Calculated properties

We ran r2SCAN with HSE06 band edges on Li on Sr's site in SrSn(PO4)2 (C2/c) (remark: further charges may be stable) and found that its 300 K emission peak width (FWHM) for capture of a CBM electron by the 0 charge state is 0.86 eV.
When a Mg-on-Al substitution in alpha-calcium pentafluoroaluminate is calculated with r2SCAN with HSE06 band edges (remark: further charges may be stable), the ZPL (e⁻ capture at q = 0) is 6.35 eV, the Franck–Condon relaxation energy on electron trapping by the 0 charge state is 2.36 eV, the average phonon energy ⟨ħω⟩ for electron trapping at a defect of charge 0 is 56 meV, the lower limit of the Huang-Rhys parameter for electron capture at q = 0 is 42.5, the classical nonradiative multiphonon (NMP) barrier for electron capture in charge state 0 is 1.69 eV and the luminescence peak if a centre of charge 0 captures an electron radiatively is 3.99 eV.
We ran r2SCAN on the (110) facet of Cu3PSe4 (copper selenophosphate) (#121) (top layer CuPSe2, then Se and, on the other side, top layer Se, then 2 Cu) and found that its mean E_surf is 0.34 J m⁻² and its half the trace of the mean surface stress tensor (tensile positive) is 1.2 N/m.
We ran r2SCAN with HSE06 band edges on a Dy-on-Ca substitution in alpha-calcium metasilicate (#15) (site 4e at 0 0.0 0.25, in the growth that favours it most) and found that its formation energy at the VBM for charge state +1 is -4.21 eV and its formation energy at the VBM for charge state -1 is 7.85 eV.
When a vacancy on the Mg sublattice in BaSr2MgSi2O8 (#164) is calculated with r2SCAN with HSE06 band edges, the ZPL (e⁻ capture at q = -1) is 5.35 eV, the Franck–Condon relaxation energy on electron trapping by the -1 charge state is 1.28 eV, the average phonon energy ⟨ħω⟩ for electron trapping at a defect of charge -1 is 59 meV, the lower limit of the Huang-Rhys parameter for electron capture at q = -1 is 21.7, the classical nonradiative multiphonon (NMP) barrier for electron capture in charge state -1 is 3.25 eV and the luminescence peak if a centre of charge -1 captures an electron radiatively is 4.07 eV.
When antisite Si on the Ga sublattice in AgGaSiSe4 (#82) is calculated with HSE06, the (1−/1+) CTL above the VBM is 2.08 eV and the (1−/1+) CTL below the CBM is 0.56 eV.
We ran r2SCAN+U on the (010) monoclinic double perovskite strontium cobalt tungstate surface (top layer O, then O, from the bulk band edges) and found that its electron affinity χ is 3.38 eV.
We ran DD-RSH-CAM on H in an interstitial position in LaAg3P2S8 (#15) and found that its (1−/1+) CTL above the VBM is 2.34 eV and its (1−/1+) CTL below the CBM is 1.32 eV.
We ran r2SCAN+rVV10 with HSE06 band edges on antisite As on the Sb sublattice in Al4SbAs3 (#215) (in the growth that favours it most) (remark: Its formation energy is below zero at every Fermi level, so either the crystal takes up this defect in bulk, or a competing phase that would limit it isn't listed) and found that its defect formation energy E^f for a mid-gap Fermi level is -0.25 eV.
When the complex formed by a N-on-O substitution and F in an interstitial position in baddeleyite (zirconia) is calculated with PBE0 (remark: N_O–F_i(+3) can rearrange into a lower defect; the host may rearrange around N_O–F_i(+3); N_O–F_i can rearrange into a lower defect; F_i can rearrange into a lower defect), the binding energy (N_{O}[4+] + F_{i}[1−] → (N_{O}–F_{i})[3+], positive = bound) is 2.26 eV.
We ran r2SCAN on CaCu5-type YCu5 (#191) and found that its V/N is 14.5 A^3/atom. When YCu5 (P6/mmm) is measured, the volume is 14.81 Å³/atom (diffraction).
We ran r2SCAN with HSE06 band edges on a vacancy on the Si sublattice in SrY2Si3O10 (#2) (site 2i at 0.17 0.23 0.04, in the growth that favours it most) (remark: further charges may be stable) and found that its defect formation energy E^f for a mid-gap Fermi level is 3.62 eV.
We ran r2SCAN+rVV10 with HSE06 band edges on a vacancy on the Cd sublattice in AgCuCdGeSe4 (#82) (in the growth that favours it most) (remark: further charges may be stable) and found that its formation energy at the VBM for charge state 0 is 1.85 eV, its formation energy at the VBM for charge state -1 is 1.90 eV and its formation energy at the VBM for charge state -2 is 2.10 eV.
When O vacancy in CaAl2O4 (P21/m) (site 2e at 0.64 0.25 0.07, in the growth that favours it most) is calculated with r2SCAN with HSE06 band edges (remark: further charges may be stable), the formation energy at the VBM for charge state +2 is -6.04 eV, the formation energy at the VBM for charge state +1 is -2.45 eV and the formation energy at the VBM for charge state 0 is 1.76 eV.
When the complex formed by a Zr-on-Si substitution and Li in an interstitial position in α-quartz silica (#154) is calculated with PBE0 (remark: the host may rearrange around Zr_Si–Li_i(-1)), the acceptor ionization energy (1−/0) is 6.71 eV.
We ran r2SCAN on Pt migration by the interstitial mechanism in Ge (Fd-3m) (diamond-cubic, charge 0) and found that its 3D migration barrier is 0.48 eV.
We ran HSE06 on a N-on-S substitution in Bi2Se2S (#62) (remark: further charges may be stable) and found that its (1+/3+) CTL above the VBM is 0.55 eV, its (1+/3+) CTL below the CBM is 0.99 eV, its (1−/1+) CTL above the VBM is 0.73 eV and its (1−/1+) CTL below the CBM is 0.81 eV.
We ran r2SCAN on a neutral vacancy on the Sc sublattice in Sc3SnB (#221) (Sc-rich) and found that its E_form is 4.06 eV.
When Se on Br's site in KInBr3 (P-3) (site 6g at 0.09 0.39 0.12, in the growth that favours it most) is calculated with r2SCAN+rVV10 with HSE06 band edges, the formation energy at the VBM for charge state +3 is -0.82 eV, the formation energy at the VBM for charge state +2 is -0.55 eV, the formation energy at the VBM for charge state +1 is -0.01 eV, the formation energy at the VBM for charge state 0 is 1.15 eV and the formation energy at the VBM for charge state -1 is 2.95 eV.
When V_{W}-mediated Ti_{W} diffusion in W (tungsten) is calculated with r2SCAN, the 3D migration barrier is 1.93 eV, the highest saddle-point energy for solute jumps is 1.31 eV, the activation energy for diffusion is 5.64 eV, the E_f^vac is 3.67 eV and the solute-vacancy binding energy (positive = attractive) is -0.04 eV.
When a F-on-S substitution in La4Bi2S9 (#62) (site 4c at 0.5 0.25 0.61, in the growth that favours it most) is calculated with r2SCAN+rVV10 with HSE06 band edges, the defect formation energy E^f for a mid-gap Fermi level is 0.76 eV.
We ran DD-RSH-CAM on Mg on Nd's site in Na5Nd4Si4O16F (I-4) (remark: further charges may be stable; 4f levels left out) and found that its acceptor ionization energy (1−/0) is 2.65 eV and its (1−/0) CTL below the CBM is 5.78 eV.
When interstitial S in spinel zinc indium sulfide is calculated with r2SCAN with HSE06 band edges (remark: further charges may be stable), the no. of unpaired e⁻ (charge +4) is 0.00, the no. of unpaired e⁻ (charge +3) is 1, the no. of unpaired e⁻ (charge +2) is 0.00 and the no. of unpaired e⁻ (charge 0) is 0.00.
When the (001) Sc3Cu4Si4 surface (#71) (top layer Sc, then 2 Cu) is calculated with r2SCAN, the workfunction is 3.01 eV.
We ran r2SCAN on a neutral P vacancy in MgPt5P (P4/mmm) (P-rich) and found that its E_form is 3.72 eV.
We ran r2SCAN on Zn as a dilute alloying solute in NiAs-type platinum monobismuthide (remark: it replaces Bi; with a chemical potential of -0.56 eV for the replaced atom) and found that its solution energy relative to the elemental solute is -0.52 eV.
When a random alloy of Ti2Al0.5In0.5C (P63/mmc) is calculated with r2SCAN, the mixing energy is 4.7 meV/atom, the Ω (regular solution model) is 0.075 eV per shared site, the ρ is 5.14 g/cm³ and the relative excess volume V^E/V_Vegard is 0.0 %.
We ran r2SCAN with HSE06 band edges on O on F's site in ZnTaO3F (P-1) (in the growth that favours it most) (remark: further charges may be stable) and found that its defect formation energy E^f for a mid-gap Fermi level is 0.45 eV.
We ran r2SCAN with HSE06 band edges on a Pr-on-In substitution in InAlN2 (#26) (in equilibrium with the phases into which the crystal would decompose) and found that its defect formation energy E^f for a mid-gap Fermi level is 1.16 eV.
We ran r2SCAN+rVV10 on the (001) MgAu2F8 surface (#12) (top layer AuF4, then Mg) and found that its energy per unit area to cleave the crystal is 24.8 meV Å⁻² and its direction-averaged surface stress (tensile positive) is -0.2 N/m.
When a random alloy of Al4C2.25Si0.75 (R-3m) is calculated with r2SCAN (remark: The cell didn't keep the structure that is given, since its atoms moved up to 1.3 Å from their sites, so its values are those of a distorted form), the ⟨Al–C⟩ bond length is 2.14 Å and the ⟨Al–Si⟩ bond length is 2.52 Å.
When the (110) ThAu surface (#63) (top layer Th, then Au) is calculated with r2SCAN, the surface energy is 1.35 J m⁻².